Computed values

r2SCAN+rVV10 predicts that the (11-20) GaAl2Sb3 surface (#156) (t_film = 8.7 Å) has a calculated smallest direct gap of 1.312 eV.
rSCAN predicts that low quartz (SiO2) has a calculated smallest direct gap of 6.706 eV. Experiment gives SiO2 (P42/mnm) an optical gap of 8.75 eV (single crystal, 290 K, optical absorption threshold).
HSE06@PBE predicts that the (010) GeSiO4 surface (#65) (t_film = 12.3 Å) has a calculated smallest direct gap of 4.097 eV.
PBE predicts that the (001) Ta3N5 surface (#63) (t_film = 5.2 Å) has a calculated smallest direct gap of 0.864 eV.
PBE predicts that Ti2N2O (Cmc21) has a calculated smallest direct gap of 2.131 eV.
HSE06 predicts that the (010) surface of Ge2STe (Cm) (6.0 Å film) has a calculated smallest direct gap of 1.019 eV.
HSE06 gives Cd4ZnTe5 (#160) a calculated smallest direct gap of 1.464 eV. Experiment gives Cd0.8Zn0.2Te (alloy, F-43m) an optical gap of 1.57 eV (300 K, transmission cut-on energy, optical transmission).
HSE06@PBE gives the (11-20) surface of Zn4S3Se (P3m1) (5.7 Å film) a calculated smallest direct gap of 3.844 eV.
PBEsol gives anatase TiO2 (I41/amd) a calculated smallest direct gap of 2.431 eV. Measurements on it find a smallest direct gap of 3.98 eV (anatase, experiment quoted from earlier work).
HSE03 predicts that the (100) Ge3Si surface (#115) (slab thickness 5.9 Å, H-passivated) has a calculated smallest direct gap of 1.976 eV.
HSE06 predicts that the (100) gamma-P3N5 surface (t_film = 3.9 Å) has a calculated smallest direct gap of 0.696 eV.
HSE06@PBE gives the (11-20) surface of delafossite AgAlO2 (R-3m) (7.2 Å film) a calculated smallest direct gap of 2.774 eV.
LDA gives 1T-SnS2 a calculated smallest direct gap of 1.474 eV. As measured, it has a smallest direct gap of 2.88 eV (CdI2 type, single crystal, forbidden direct transitions, optical absorption).
HSE06@PBE predicts that the (100) KAuS surface (#63) (t_film = 15.7 Å) has a calculated smallest direct gap of 2.963 eV.
PBE+D3 predicts that a freestanding sheet of 4H-GaSe (thickness of 2 layers) has a calculated smallest direct gap of 1.641 eV. In the lab, GaSe (P63mc) shows a band gap of 2.3 eV (film, 3 layers, 77 K, scanning tunnelling spectroscopy).
HSE06@PBE predicts that the (010) monoclinic NaOH surface (t_film = 6.8 Å) has a calculated smallest direct gap of 4.417 eV.
HSEsol gives the (11-20) Al2PAs surface (#160) (t_film = 6.0 Å) a calculated smallest direct gap of 0.951 eV.
PBE+rVV10L predicts that the (10-10) Mg2ZnO3 surface (#164) (t_film = 7.8 Å) (remark: doubtful: the gap is so narrow that the bands may be crossed or inverted) has a calculated smallest direct gap of 0.023 eV.
HSE06@PBE gives a freestanding sheet of BN (#42) (thickness of 4 layers) a calculated smallest direct gap of 5.447 eV. Experimentally, BN (hexagonal (layered), P63/mmc) has a smallest direct gap of 6.42 eV (film, 300 K, photocurrent excitation spectroscopy).
LDA predicts that the (10-10) wurtzite ZnO surface (#186) (t_film = 8.4 Å) has a calculated smallest direct gap of 1.239 eV. Measurements on bulk ZnO (P63mc) find a band gap of 3.2 eV (300 K).
HSE06 gives the (110) ScInN2 surface (#123) (t_film = 9.2 Å) a calculated smallest direct gap of 1.397 eV.
HSE06 predicts that a sheet of WS3 (P4/ncc) (1 layer) has a calculated smallest direct gap of 1.676 eV.
PBE0@PBE gives the (111) antifluorite Na2Te surface (t_film = 4.1 Å) a calculated smallest direct gap of 3.731 eV.
GLLB-SC predicts that WMoS4 (#8) has a calculated smallest direct gap of 1.953 eV. In the lab, Mo0.5W0.5S2 (alloy, P63/mmc) shows a smallest direct gap of 1.86 eV (300 K, A exciton transition energy, exciton binding not added).